Calculated properties

Calculations on MoAl$_{12}$ in No. 204 (ε = -3% along [111], all other strain components zero) with DFT (PBEsol) yield a density of states within about 0.4 eV of the Fermi level of 0.309 states/eV per atom, an energy relative to the unstrained cell of 7.787 meV/atom and a uniaxial stress, positive in tension of -5.124 GPa.
With MACE-MPA-0 (machine-learned potential), we obtain for In$_{2}$GaP$_{3}$ in No. 20 a volume of 25 Å³/atom.
Calculations on LiSrLaHf$_{3}$O$_{9}$ in No. 156 with DFT (PBEsol) (remark: doubtful: it includes the strain energy of another functional's geometry) yield a formation energy of -3.4 eV/atom.
Calculations on ZrMoN$_{2}$ in No. 187 (ε$_{biax}$ = +0.5% in the (0001) plane) with PET-OMAD-S (machine-learned potential) yield a volume of 11 Å³/atom.
Calculations on Tl2SbBr in P-6m2 with DFT-LDA yield a volume of 38 Å³/atom.
Calculations on Pt5CoSi2Ge in Amm2 with DFT (PBEsol) yield a formation energy of -0.5 eV/atom.
Calculations on ordered GaTe$_{0.25}$Se$_{0.75}$ in No. 156 (uniaxially strained by -2.25% along [1-100]) with MS2 yield a calculated band gap of 0.6 eV.
Calculations on TiSiC$_{2}$ in No. 156 with DFT (PBE) yield a formation energy of -0.2 eV/atom.
With revPBE+D3(BJ), we obtain for Sn$_{2}$S$_{2}$SeTe in No. 156 a density of states within about 0.2 eV of the Fermi level of 0.237 states/eV per atom.
With MACE-MPA-0+D3(BJ) (machine-learned potential), we obtain for ordered In$_{0.25}$Ga$_{0.75}$Te in No. 156 (uniaxially strained by +2% along [1-100]) an energy relative to the unstrained cell of 2.021 meV/atom and a uniaxial stress, positive in tension of 1.055 GPa.
Calculations on Au$_{2}$InSnSb$_{2}$ in No. 160 (uniaxially strained by -0.75% along [0001]) with DFT (PBE) yield a volume of 26 Å³/atom.
Calculations on La$_{3}$FeAl$_{2}$O$_{9}$ in No. 123 (ε$_{biax}$ = -2% in the (110) plane) with DFT (PBEsol) yield a lattice constant a of 3.760 Å, a lattice constant c of 11.16 Å, a density of 7.061 g/cm³, a mean distance to the nearest neighbour of 2.015 Å, a shortest distance from Al to its first shell of neighbours of 1.842 Å and a longest distance from Al to its first shell of neighbours of 1.880 Å.
With rigid-ion Morse (force field), we obtain for Ni4TiSiO8 in F-43m a volume of 10 Å³/atom.
With DFT (PBE), we obtain for Al$_{3}$As$_{2}$Sb in No. 119 a hole mass (harmonic mean over directions) of 0.198 m_e, a shear modulus (Hill average) of 35.28 GPa, a Young's modulus (Hill average) of 88.58 GPa, an elastic constant C11 of 114.3 GPa and an elastic constant C12 of 23.38 GPa.
In the lab, unstrained NiSi2 (Fm-3m) shows a volume of 13.17 Å³/atom (diffraction). With GFN1-xTB (tight binding), we obtain for NiSi$_{2}$ in No. 225 (ε$_{biax}$ = -1% in the (001) plane) a volume of 15 Å³/atom.
As measured, MgO (periclase, Fm-3m) has a bulk modulus of 163 GPa (adiabatic). Calculations on MgO in No. 216 with MACE-MPA-0 (machine-learned potential) yield a bulk modulus of 114 GPa.
With SevenNet-0 (machine-learned potential), we obtain for SiC in No. 166 a lowest optical phonon at the zone centre (negative if imaginary) of 211.5 cm⁻¹.
Calculations on PbGeBr$_{2}$I$_{2}$ in No. 166 (cell parameters taken from PbGeCl$_{2}$I$_{2}$) with rev-vdW-DF2 yield a mean distance to the nearest neighbour of 3.022 Å and a mean distance from the Br site to its 3 nearest neighbours of 2.858 Å.
With DFT (PBEsol), we obtain for Ni2GaBi in Pmn21 (+1.5% uniaxial strain along [001], other dimensions held) a density of states within about 0.2 eV of the Fermi level of 0.626 states/eV per atom.
With PET-OMAD-S (machine-learned potential), we obtain for Na$_{2}$CO$_{3}$ in No. 12 (ε$_{biax}$ = +3% in the (001) plane) an energy relative to the unstrained cell of 6.926 meV/atom and a mean in-plane stress, positive in tension of 3.095 GPa.
With r2SCAN+D3(BJ), we obtain for CuC5N3H4S in P21 (at 6 GPa) a longest distance from S to its first shell of neighbours of 1.621 Å and a change in volume of -16.39 %.
Calculations on 1T-PtSe2 in P-3m1 with DFT-LDA (remark: doubtful) yield a mean Fermi velocity of 4.401 10⁵ m/s.
Calculations on K4NCl in P-6m2 with MACE-MPA-0 (machine-learned potential) (remark: doubtful: it includes the strain energy of another functional's geometry) yield a formation energy of -0.3 eV/atom.
With PBEsol+D3(BJ), we obtain for Rb$_{2}$Ca$_{2}$AsSb in No. 99 (ε$_{biax}$ = +1% in the (001) plane) an energy relative to the unstrained cell of 0.772 meV/atom and a mean in-plane stress, positive in tension of 0.378 GPa.